Calculated properties

formula; symmetry; system; theory; remark; result; experimental value
Ti4Si2CN; P-3m1; Ga substituting for Si, 1 in 8; HSE06; doubtful: it includes the strain energy of another functional's geometry; substitution energy E_sub 0.0 eV; -
LiZnCl3; Cmc21, orthorhombic; -; GLLB-SC; -; theoretical energy gap 7.2 eV; -
alpha-PbO2; Pbcn; Cr substituting for Pb, 1 in 8; r2SCAN; -; "a-axis lattice constant 5.041 Å; b-axis lattice constant 5.954 Å; cell length c 5.410 Å; average of the 6 shortest interatomic distances from the doping site 1.878 Å"; -
MAX-phase Cr2GaN; -; -; PBEsol; -; "average DOS within approximately ±0.4 eV of the Fermi level 0.999 states/eV per atom; spin polarisation in the vicinity of the Fermi level 5.13 %; max. atomic spin moment ms 0.259 Bohr magnetons"; ordered moment = 1.56 μB (for Cr, 6 K, neutron powder diffraction)
Ag2Cu3Al8; Cmmm; Pt substituting for Ag, 1 in 4; MACE-MPA-0 (machine-learned potential); -; substitution energy E_sub -2.8 eV; -
Na2HgF4; C2/m; -; vdW-DF3-opt2; doubtful: it includes the strain energy of another functional's geometry; formation energy -2.2 eV per atom; -
Sr2In3; Fdd2; -; optB88-vdW; -; average DOS within approximately ±0.4 eV of the Fermi level 0.565 states/eV per atom; -
TaPt12Al3; P4/mmm, tetragonal; neutral Al monovacancy (site 2 of 2), supercell size: 32 atoms, reference: pure elements; r2SCAN+SOC; doubtful: it includes the strain energy of another functional's geometry; energy of formation 3.4 eV; -
WAl5; P6322, hexagonal; Hg substitutional on Al (site 1 of 3), on 1 of 30 sublattice sites; r2SCAN; -; "a-axis lattice constant 4.899 Å; cell length c 8.845 Å; average of the 12 shortest interatomic distances from the doping site 2.831 Å; lattice volume change on a per-atom basis 1.369 %"; -
Nb4Mo3Rh; Pmmm, orthorhombic; W substitutional on Nb (next to 4 Mo and 4 Rh), on 1 of 16 sublattice sites; mBEEF; -; average DOS within approximately ±0.4 eV of the Fermi level 0.658 states/eV per atom; -
(11-20)-oriented Ba2Pt surface; R-3m, rhombohedral; slab thickness = 9.0 Å; r2SCAN+SOC; -; surface energy per unit area 0.5 J m-2; -
Ti2Cr2AlC3 MAX phase; -; Hf substitutional on Ti, 25% Hf substitution; PBEsol; -; "a-axis lattice constant 2.976 Å; cell length c 22.65 Å; average of the 6 shortest interatomic distances from the doping site 2.242 Å; lattice volume change on a per-atom basis 3.520 %"; -
Ru2CoNi2Al5; P4mm; (110) surface, 8.3 Å film; PBEsol; -; vacuum work function 4.9 eV; -
TaW2S4Se2; Cm, monoclinic; -; r2SCAN+D3(BJ); -; mean separation ⟨d⟩ between selenium and its 3 closest neighbors 2.557 Å; -
(110)-oriented K3ReH6 surface; Fm-3m, cubic; slab thickness = 9.0 Å; PBEsol; -; max. atomic spin moment ms 1.188 Bohr magnetons; -
RuCo2Ag; P3m1; neutral Ag vacancy, 36-atom cell; PBEsol; -; "average DOS within approximately ±0.4 eV of the Fermi level 1.058 states/eV per atom; spin polarisation in the vicinity of the Fermi level -14.28 %; total spin magnetic moment of the cell 25.92 Bohr magnetons; max. atomic spin moment ms 1.755 Bohr magnetons"; -
CdHg2ZnTe4; P-42m, tetragonal; Ag substitutional on Zn, on 1 of 4 sublattice sites; r2SCAN+SOC; doubtful: it includes the strain energy of another functional's geometry; substitution energy E_sub 1.1 eV; -
SrPuO4; R-3m; Ta substituting for Pu, 14.3% Ta; HSE06; -; "total spin magnetic moment of the cell 11 Bohr magnetons; max. atomic spin moment ms 2.587 Bohr magnetons"; -
4H-silver; -; Fe on a lattice site (site 1 of 2), on 1 of 36 sublattice sites; PBEsol; doubtful; total spin magnetic moment of the cell 2.432 Bohr magnetons; -
AgCrTiS4; P2/m, monoclinic; neutral Cr on the Ti site, supercell size: 28 atoms, reference: pure elements; r2SCAN+rVV10; -; energy of formation 2.2 eV; -
(001)-oriented Pt2Pd8Sn surface; C2/m, monoclinic; slab thickness = 11.9 Å; optB88-vdW; -; vacuum work function 5.0 eV; -
AgCo4MnSe8; F-43m, cubic; -; MACE-MPA-0 (machine-learned potential); -; formation energy -0.3 eV per atom; -
WSnS4; Cm; -; r2SCAN; -; average DOS within approximately ±0.4 eV of the Fermi level 0.291 states/eV per atom; -
IrAl3; P63/mmc, hexagonal; Ta substitutional on Ir, 12.5% Ta substitution; HSE12; -; average DOS within approximately ±0.4 eV of the Fermi level 0.110 states/eV per atom; -
MnFe2Si; Fm-3m, cubic; Pb substitutional on Si, on 1 of 8 sublattice sites; PBEsol; -; "average DOS within approximately ±0.4 eV of the Fermi level 0.804 states/eV per atom; spin polarisation in the vicinity of the Fermi level 78.33 %; total spin magnetic moment of the cell 24.02 Bohr magnetons; max. atomic spin moment ms 2.527 Bohr magnetons"; -
(010)-oriented Au6Ag2Ge surface; Cmmm, orthorhombic; slab thickness = 14.1 Å; r2SCAN+SOC; -; average DOS within approximately ±0.2 eV of the Fermi level 0.359 states/eV per atom; -
LiBaInCl6; P312, trigonal; neutral interstitial H, supercell size: 27 atoms, reference: pure elements; r2SCAN; -; energy of formation 1.9 eV; -
HgGa2Se3Te; P1, triclinic; neutral Ga monovacancy (site 2 of 2), 35-atom host supercell; r2SCAN; -; "total spin magnetic moment of the cell 1 Bohr magnetons; max. atomic spin moment ms 0.304 Bohr magnetons"; -
L12 Pt3In; -; Cu substitutional on In, on 1 of 8 sublattice sites; HSE06; -; average DOS within approximately ±0.4 eV of the Fermi level 0.601 states/eV per atom; -
Li5Y3; Amm2, orthorhombic; -; r2SCAN-L; doubtful: it includes the strain energy of another functional's geometry; enthalpy of mixing ΔH_mix with respect to pure P63/mmc lithium and P63/mmc yttrium 165.4 meV atom⁻¹; -
(010)-oriented CsNa2F3 surface; Immm, orthorhombic; slab thickness = 4.6 Å; HSE12s; -; electron affinity (EA) 0.9 eV; -
Nb3W2Mo; P4mm, tetragonal; -; r2SCAN; -; average DOS within approximately ±0.2 eV of the Fermi level 0.634 states/eV per atom; -